{"formula": "wurtzite OZn", "case": "external pressure of 8 GPa", "experiment": "OZn (P63mc) at ambient pressure: volume 11.90 Å³/atom (293 K, diffraction)", "xc": "r²SCAN", "V/N [Å3/atom]": 11.3}
{"formula": "Ta2VMoC2 (tantalum vanadium molybdenum carbide)", "sg": "P3m1", "xc": "MACE-MPA-0 (machine-learned potential)", "V/N [Å3/atom]": 12.8}
{"formula": "ordered LaSb0.75P0.25", "sg": "Pm-3m", "xc": "PET-OMAD-S (machine-learned potential)", "V/N [Å3/atom]": 32.3}
{"formula": "wurtzite BP", "experiment": "BP (F-43m): volume 11.68 Å³/atom (diffraction)", "xc": "GGA-PBEsol", "V/N [Å3/atom]": 11.5}
{"formula": "w-AlN", "case": "(0001)-plane biaxial strain: -1%", "experiment": "unstrained AlN (P63mc): volume 10.43 Å³/atom (diffraction)", "xc": "MEAM (force field)", "V/N [Å3/atom]": 10.3}
{"formula": "CoRhAl3", "sg": "P3m1", "xc": "MACE-MPA-0 (machine-learned potential)", "V/N [Å3/atom]": 14.7}
{"formula": "BGeLiO4", "sg": "I-4", "experiment": "volume 9.99 Å³/atom (diffraction)", "xc": "DFT-LDA", "V/N [Å3/atom]": 9.8}
{"formula": "ordered In0.5Ga0.5N", "sg": "R3m", "case": "uniaxially strained by +2.4% along [0001]", "xc": "GGA-PBEsol", "V/N [Å3/atom]": 13.6}
{"formula": "GaAl2As3 (gallium aluminum arsenide)", "sg": "I-4m2", "xc": "GGA-PBEsol", "V/N [Å3/atom]": 22.9}
{"formula": "rock-salt SrS", "sg": "Fm-3m", "experiment": "volume 27.27 Å³/atom (diffraction)", "xc": "GGA-PBE", "V/N [Å3/atom]": 27.9}
{"formula": "rutile O2Ru", "experiment": "volume 10.45 Å³/atom (diffraction)", "xc": "GFN1-xTB (tight binding)", "V/N [Å3/atom]": 10.6}
{"formula": "ordered Cd0.5Hg0.5S", "sg": "R3m", "xc": "GGA-PBEsol", "V/N [Å3/atom]": 25.1}